First-principles data

crystal	space group	theory	result	experiment
Bi2VTe5	P-1	r2SCAN+rVV10	density ρ 7.06 g/cc; E$_{compound}$ − E$_{competing}$ phases 57 meV/atom; cohesive energy of the solid 3.13 eV atom⁻¹; DOS at the Fermi level 0.12 per eV per atom	-
Ir3Cu5	P4/mmm	r²SCAN	heat of formation 0.03 eV atom⁻¹	-
trigonal AlMo$_{2}$(BO$_{3}$)$_{3}$	P321	r2SCAN+U	density ρ 4.65 g/cc; E$_{compound}$ − E$_{competing}$ phases 15 meV/atom	-
rhombohedral Rb$_{2}$TiIr$_{3}$O$_{12}$ (rubidium titanium iridium oxide)	R$\bar{3}$m	r²SCAN	B$_{0}$ 118 GPa	-
tetragonal intermetallic Np$_{2}$Pt$_{2}$Bi	P4/mbm	r²SCAN	B$_{0}$ 99 GPa	-
tetragonal intermetallic Zr$_{3}$Pt$_{2}$	I4/mmm	r²SCAN	heat of formation -0.83 eV atom⁻¹	-
tetragonal CoNiB (cobalt nickel boride)	P4/mbm	r²SCAN	G 123.9 GPa; Young's modulus E 323 GPa	-
orthorhombic magnesium difluoride	Cmcm	HSE	computed smallest valence-to-conduction band separation at the same k-point 8.27 eV	MgF2 (P42/mnm): band gap = 12.4 eV (reflectance)